Y4ZnN3 (P63/mmc) by DFT-PBEsol -> density of states within about 0.4 eV of the Fermi energy 0.438 states/eV per atom
ZrTiSe4 (P2/m), antimony substitutional on selenium (next to 2 Ti and 1 Zr), 1 in 16 by HSE06+D3(BJ) -> density of states within about 0.4 eV of the Fermi energy 0.176 states/eV per atom
Sc2V2Ge2N (I4/mmm), gallium substitutional on germanium, 1 in 10 by DFT-r2SCAN (remark: doubtful: the cells may differ in a second way, such as a distortion that only some of them made, so their differences needn't come from the stated change) -> density of states within about 0.4 eV of the Fermi energy 0.730 states/eV per atom
Ti2VRuO6 (R3) by DFT-HSE06 -> density of states within about 0.4 eV of the Fermi energy 0.030 states/eV per atom, spin polarisation near the Fermi level 83.06 %, max. atomic spin moment ms 2.038 μ_B
Nb2Pd9Bi (P4/mmm), neutral palladium monovacancy (site 4 of 4), 24-atom cell by DFT-r2SCAN -> density of states within about 0.4 eV of the Fermi energy 0.672 states/eV per atom
Zr2MoWSi2 (C2/m) by DFT-PBEsol -> density of states within about 0.4 eV of the Fermi energy 0.530 states/eV per atom, mixing enthalpy with respect to I4/mmm ZrMoSi and I4/mmm ZrWSi 0.128 meV per atom
BaAu3Ge (C2/m), As substituting for Ge, 1 in 6 by DFT-r2SCAN -> density of states within about 0.4 eV of the Fermi energy 0.360 states/eV per atom
SrCa3Pt (Pm-3m), silver substitutional on platinum, 25% Ag by r²SCAN+SOC -> density of states within about 0.4 eV of the Fermi energy 0.731 states/eV per atom
SrRuO3 (I4/mcm) by DFT (LDA) -> density of states within about 0.4 eV of the Fermi energy 0.669 states/eV per atom, spin polarisation near the Fermi level -9.23 %, max. atomic spin moment ms 0.736 μ_B [measured: SrRuO3 (Pnma): ordered moment = 1.4 μB (for Ru, neutron powder diffraction)]
V7Ru (Im-3m), neutral V-on-Ru antisite, 32-atom cell by optB88-vdW -> density of states within about 0.4 eV of the Fermi energy 1.395 states/eV per atom
Co4NiCu (P-6), neutral cobalt on the nickel site, 36-atom cell by r²SCAN+rVV10 -> density of states within about 0.4 eV of the Fermi energy 0.762 states/eV per atom, spin polarisation near the Fermi level -63.34 %, cell spin magnetic moment 49.97 μ_B, max. atomic spin moment ms 1.968 μ_B
YRhPt (C2/m) by MS-B86bl -> density of states within about 0.4 eV of the Fermi energy 0.738 states/eV per atom
MgLa4Cu (P4/mmm), Au substituting for Mg, 11.1% Au by DFT-r2SCAN -> density of states within about 0.4 eV of the Fermi energy 1.201 states/eV per atom
W2Ir9Pd (P4/mmm), neutral Ir-on-W antisite, 48-atom cell by HLE17 -> density of states within about 0.4 eV of the Fermi energy 0.824 states/eV per atom
TiAl3-type Pd3In (I4/mmm) by DFT-HSE06 -> density of states within about 0.4 eV of the Fermi energy 0.278 states/eV per atom
Ba6IrO2 (C2/m), La substituting for Ba (next to 3 O), 1 in 18 by DFT-r2SCAN -> density of states within about 0.4 eV of the Fermi energy 0.682 states/eV per atom
AuAgIn (I4mm) by r²SCAN+D3(BJ) -> density of states within about 0.4 eV of the Fermi energy 0.303 states/eV per atom
ZrS (zirconium monosulfide) (P4/nmm), tungsten substitutional on zirconium, 5% W by vdW-DF3-opt1 -> density of states within about 0.4 eV of the Fermi energy 0.541 states/eV per atom
ZrIrIn5 (P4/mmm) by HSE12s -> density of states within about 0.4 eV of the Fermi energy 0.353 states/eV per atom
Sc6Ag5Cu (Immm), neutral scandium monovacancy (next to 7 Ag, 1 Cu and 6 Sc), 24-atom cell by DFT-HSE06 -> density of states within about 0.4 eV of the Fermi energy 0.635 states/eV per atom
LaZn3Si (I4mm), neutral zinc monovacancy (4-fold site), 25-atom cell by DFT-HSE06 -> density of states within about 0.4 eV of the Fermi energy 0.270 states/eV per atom
MgZr2Al (P4/mmm) by v2-sregTM -> density of states within about 0.4 eV of the Fermi energy 0.768 states/eV per atom
Sr3CoIrO6 (R-3c), rhodium substitutional on iridium, 1 in 4 by r²SCAN+rVV10 -> density of states within about 0.4 eV of the Fermi energy 0.382 states/eV per atom, spin polarisation near the Fermi level -83.10 %, cell spin magnetic moment 16 μ_B, max. atomic spin moment ms 2.780 μ_B
Co4AsSb3 (Pmm2), Bi substituting for As, 1 in 4 by r²SCAN+SOC -> density of states within about 0.4 eV of the Fermi energy 0.675 states/eV per atom
Ag3AsO4 (trisilver arsenate) (P-43n), tungsten substitutional on arsenic, 1 in 4 by r²SCAN+SOC -> density of states within about 0.4 eV of the Fermi energy 0.052 states/eV per atom
SrY2Al9 (R-3m) by r²SCAN+SOC -> density of states within about 0.4 eV of the Fermi energy 0.416 states/eV per atom
Mg2AuAg (Fm-3m), cadmium substitutional on magnesium, 1 in 16 by DFT-HSE06 -> density of states within about 0.4 eV of the Fermi energy 0.236 states/eV per atom
Ta3S2 (I4/mmm), neutral O interstitial, 25-atom cell by r²SCAN+D3(BJ) -> density of states within about 0.4 eV of the Fermi energy 0.524 states/eV per atom
Si2CGe (Cm) by HSE12s -> density of states within about 0.4 eV of the Fermi energy 0.123 states/eV per atom
Mg2Rh (P-62m) by DFT-r2SCAN -> density of states within about 0.4 eV of the Fermi energy 0.322 states/eV per atom
Sc2Pt4AlGe (Amm2), neutral platinum monovacancy (next to 1 Al, 2 Ge, 4 Pt and 4 Sc), 24-atom cell by DFT-r2SCAN -> density of states within about 0.4 eV of the Fermi energy 0.327 states/eV per atom
Ca3In12Sn (P4/mmm), lead substitutional on indium (site 3 of 5), 1 in 24 by DFT-r2SCAN -> density of states within about 0.4 eV of the Fermi energy 0.458 states/eV per atom